Computed values

magnesium thioaluminate (I-4) by r2SCAN, at 300 K with vibrations -> volume at 300 K with vibrations by r2SCAN 22.34 Å³ per atom; vs experimental value: MgAl2S4 (Pnma): volume = 19.10 Å³/atom (diffraction)